Calculated properties

formula, symmetry, case, functional, V/N [Å³/atom], experimental value
CdZn4S4Se, R3m, -, PET-OMat-S (machine-learned potential), 21.9, -
keatite (SiO2), -, -, SevenNet-l3i5 (machine-learned potential), 14.6, "volume 13.22 Å³/atom (293 K, diffraction)"
NbMoN2, P-3m1, -1% biaxial strain in the (0001) plane, PBEsol, 10.0, -
Li2O, Pn-3m, -, PET-OMAD-S (machine-learned potential), 11.8, Li2O (Fm-3m): volume 8.22 Å³/atom (diffraction)
Sn2GeSiO8, P2/m, -2% biaxial strain in the (001) plane, r²SCAN+D3(BJ), 10.0, -
Hg2SeTe, P3m1, -, revTPSS, 32.8, -
ZrSnSe4, P2/m, -, LDA, 24.4, -
Ca2NdIn, Fm-3m, -, PBE, 32.6, -
MgZnSiO4, Imma, -, PBEsol, 9.6, -
AuBiS2, P3m1, -, PBE, 28.5, -
TiHfCN, R3m, under uniaxial strain of +1% in the [11-20] direction, PET-MAD-S 1.6 (machine-learned potential), 11.0, -
Cu2ClBr, R-3m, -, SevenNet-0 (machine-learned potential), 18.1, -